Calculated properties

With DFT-HSE06, we obtain for CaF2 [Fm-3m] a calculated bandgap of 9.3 eV. In the lab, it shows a band gap of 12.0 eV.

With r2SCAN+rVV10, we obtain for KNa$_{2}$Nb$_{3}$O$_{9}$ [P3c1] a calculated bandgap of 3.0 eV.

With DFT-HSE06, we obtain for InSbSe [P3m1] a calculated bandgap of 0.4 eV.

Calculations on GeAsH [P3m1] with HSE06+D3 yield a calculated bandgap of 1.9 eV.

Calculations on LiCdP [Pnma] with DFT-r2SCAN yield a calculated bandgap of 0.8 eV. In experiments on LiCdP (half-Heusler, F-43m), the band gap is 1.3 eV.

Calculations on KNa2BN2 [I4/mmm] with DFT-HSE06 yield a calculated bandgap of 3.1 eV.

Calculations on La$_{4}$N$_{2}$Se$_{3}$ [C2/c] with DFT-HSE06 yield a calculated bandgap of 2.4 eV.

With DFT-PBE, we obtain for NaLiSe [Pnma] a calculated bandgap of 2.5 eV.